Calculated properties

formula, space group, case, method, remark, average volume per atom [Å³/atom], experimental value
ordered Ge₀.₅SiSn₀.₅C, Imm2, -, DFT-PBEsol, -, 14.7, -
Hf₂MoCN₂, P3m1, -1% equibiaxial strain in (0001), PBE+rVV10L, -, 11.2, -
NaLiC2, Imm2, -, PBE+D4, -, 15.3, -
ordered Sn₀.₁₂₅Si₀.₈₇₅C, Pm, +0.75% equibiaxial strain in (001), GFN1-xTB (tight binding), -, 11.6, -
AlTiCN, P4/mmm, -, PET-OMat-S (machine-learned potential), -, 9.6, -
Ni₂AsI, R3m, under 2 GPa pressure, PET-OMat-S (machine-learned potential), -, 20.6, -
MnFeCo₂Ni₄, Pmm2, uniaxial strain ∥ [100]: +2%, MACE-MPA-0 (machine-learned potential), -, 11.4, -
MgHgS2, R3m, -3% biaxial strain in the (0001) plane, PET-MAD-S 1.6 (machine-learned potential), -, 23.5, -
GeSi2O6, C222, -1.5% biaxial strain in the (001) plane, DFT-PBE, -, 14.7, -
GaAlO3, R32, +3.6% uniaxial strain along [0001], PET-OMAD-S+D3(BJ) (machine-learned potential), -, 9.2, -
Ba₂CoReO₆, Fm3̄m, -, DFT-PBE, -, 13.5, -
ordered Ga₀.₈Al₀.₂P₀.₂As₀.₈, Cm, +1.5% equibiaxial strain in (001), DFT-PBEsol, -, 22.6, -
MgSn₂O₅, Cmcm, -, DFT-PBE, -, 13.5, -
Ce2ZrO6, P-3m1, -, SevenNet-l3i5 (machine-learned potential), -, 12.8, -
Al3P2As, Imm2, -, GFN1-xTB (tight binding), -, 21.4, -
Fe₂PtNi, Pmm2, -, DFT-PBEsol, -, 12.1, -
InBN₂, P6̄m2, -, vdW-DF-C09, doubtful: it relaxed to a cell whose proportions differ from the given one's by over 8%, 11.4, -
W5Mo3, P2, at 4 GPa, AM05, -, 15.4, -
Pb₄Ti₂Sb₂O₁₃, Imm2, -, DFT-PBE, -, 14.0, -
ordered PbS₀.₈Se₀.₂, C2/m, -1.5% equibiaxial strain in (001), DFT (LDA), -, 25.1, -
AlYSc₂O₆, P4/mmm, -, DFT-PBEsol, -, 12.6, -
Fe₂RhNi, P4/mmm, uniaxial strain ∥ [001]: -0.75%, DFT-PBE, -, 12.5, -
In₄GaAlN₆, Cm, uniaxial strain ∥ [001]: -2%, PET-OMAD-S (machine-learned potential), -, 13.8, -
AlN, P6₃/mmc, starting from the NiAs-type structure, rev-vdW-DF2, -, 8.6, AlN (P63mc): volume 10.43 Å³/atom (diffraction)
In₂Sn₂O₇, Fd3̄m, -, PET-OMat-S (machine-learned potential), -, 12.7, -
Ta₂O₅, Pbam, -, MACE-MPA-0 (machine-learned potential), -, 17.4, Ta2O5 (Pmmm): volume 12.73 Å³/atom (diffraction)
ZrCo₆Ge₆, P6/mmm, -, r2SCAN+rVV10, -, 12.8, volume 13.32 Å³/atom (diffraction)
SrEuAl₈, Cmmm, -4.5% equibiaxial strain in (001), DFT-PBE, -, 20.7, -
Sc₂BiAlO₆, P6̄m2, -, SevenNet-l3i5+D3(BJ) (machine-learned potential), -, 12.9, -
Hf₂Si₃CGe₄, R3m, -, DFT-PBEsol, -, 17.3, -
ordered Si₀.₅Ge₀.₅, Cm, -, GFN1-xTB (tight binding), -, 23.1, -
Mg₇SiN₆, Ibam, -1.6% equibiaxial strain in (001), MACE-MPA-0+D3(BJ) (machine-learned potential), -, 11.0, -